DFT results

1. WSe$_6$ICl$_6$ (space group P$\bar{1}$, #2): r2SCAN+rVV10 (remark: the magnetic order is undecided) magnetic moment 0.0 μ_B/atom
2. PdPtCu (space group I4mm, #107): r²SCAN magnetic moment 0.0 μ_B/atom
3. VOF$_2$ (space group Ima2, #46): PBE magnetic moment 0.0 μ_B/atom
4. DyOCl (space group R$\bar{3}$m, #166): r2SCAN+rVV10 (remark: 4f moments left out) magnetic moment 0.0 μ_B/atom [experiment: DyOCl (tetragonal PbFCl-type, P4/nmm): saturation moment per atom 3.067 μB (single crystal, in a saturating field, along a, 2 K, magnetometry)]
5. Ca$_3$Ir$_4$Sb$_4$ (space group I$\bar{4}$3m, #217): r²SCAN magnetic moment 0.2 μ_B/atom
6. Ru$_2$MnSb (space group P4/mmm, #123): r²SCAN magnetic moment 0.0 μ_B/atom
7. Cs$_2$Ni(PO$_4$)(OH) (space group Cc, #9): r2SCAN+U (remark: the magnetic order is undecided) magnetic moment 0.2 μ_B/atom
8. U3O6F (space group C2/m): r²SCAN magnetic moment 0.0 μ_B/atom
9. PdF$_4$ (space group Pna2$_1$, #33): r²SCAN magnetic moment 0.0 μ_B/atom
10. CsRb2Au3Te3 (space group R-3c): r2SCAN+rVV10 magnetic moment 0.0 μ_B/atom
11. CoScN$_2$ (space group R$\bar{3}$m, #166): r²SCAN magnetic moment 0.0 μ_B/atom
12. C$_2$HN$_3$Cl$_4$ (space group P2$_1$/m, #11): r2SCAN+D3 magnetic moment 0.0 μ_B/atom
13. MnAsO4·H2O (space group C2/c): PBEsol magnetic moment 0.0 μ_B/atom
14. FeAsSe (space group P2/m, #10): r²SCAN magnetic moment 0.0 μ_B/atom
15. Lu$_2$CdTiO$_6$ (space group Cm, #8): r²SCAN magnetic moment 0.0 μ_B/atom
16. K$_2$CoAs$_2$ (space group Amm2, #38): r²SCAN magnetic moment 0.0 μ_B/atom